Computed values

* Pr₂Mo₂Si₄C (Cmmm): PBE mean atomic volume 17.8 Å³ per atom
* L12 VPt₃: r2SCAN+rVV10 mean atomic volume 14.7 Å³ per atom [experimental value: volume 14.49 Å³/atom (diffraction)]
* RbZn₄As₃ (P-6m2): r2SCAN+rVV10 mean atomic volume 22.4 Å³ per atom [experimental value: RbZn4As3 (P4/mmm): volume 22.52 Å³/atom (200 K, diffraction)]
* Sc₄Be₃Ge₄ (P-6m2): r2SCAN mean atomic volume 16.6 Å³ per atom
* V₆Ir₆Be₂Ge₅ (P3m1), without spin polarization: r2SCAN mean atomic volume 15.2 Å³ per atom
* MgPtO₃ (P6₃22): HSE06 mean atomic volume 11.4 Å³ per atom
* SmAgSb₂ (P4/nmm): r2SCAN mean atomic volume 25.3 Å³ per atom
* FeVF₆ (R-3): r2SCAN mean atomic volume 12.7 Å³ per atom
* RbLi₂SbS₄ (I-42m): r2SCAN mean atomic volume 25.1 Å³ per atom
* TiMnAl (Amm2): r2SCAN mean atomic volume 15.2 Å³ per atom
* EuNi2Ru2B4 (P42): PBE mean atomic volume 11.6 Å³ per atom
* BaHfF6 (R-3): PBE0 mean atomic volume 15.4 Å³ per atom